Calculated properties

Experiment gives C6H7NO5 (P-1) a volume of 9.39 Å³/atom (273 K, diffraction). Within r2SCAN+rVV10, C6H7NO5 (P-1, #2) is found to have an atomic volume of 8.7 A^3/atom.

Within r2SCAN, Ti3Nb3Au (P-1, #2) is found to have an atomic volume of 17.3 A^3/atom.